DFT results

According to r2SCAN + SOC, cubic Al$_{2}$Co$_{6}$Y$_{3}$ in Im$\bar{3}$m, cubic has a spin magnetisation of 0.44 T.
According to r2SCAN + SOC, cubic NiCo$_{3}$ in Pm$\bar{3}$m, cubic has a spin magnetisation of 1.71 T.
At the r2SCAN + SOC level, cubic AuMn$_{5}$S$_{8}$ in F$\bar{4}$3m, cubic shows a spin magnetisation of 0.44 T.
At the r2SCAN + SOC level, cubic TiMnSr$_{2}$O$_{6}$ in Pm$\bar{3}$m, cubic shows a spin magnetisation of 0.15 T.
According to r2SCAN + SOC, cubic MnCrV$_{2}$ in F$\bar{4}$3m, cubic has a spin magnetisation of 0.09 T.
At the r2SCAN + SOC level, MnGe in P63/mmc shows a spin magnetisation of 1.09 T. Experimentally, MnGe (cubic B20 (FeSi type), P213) has a saturation moment per atom of 1 μB (ceramic, high-field magnetisation).
According to r2SCAN + SOC, tetragonal Al$_{5}$Ni$_{2}$Mn in I4/mmm, tetragonal has a spin magnetisation of 0.29 T.
At the r2SCAN + SOC level, Na2Cu(OH)4 in Pna21 shows a spin magnetisation of 0.12 T.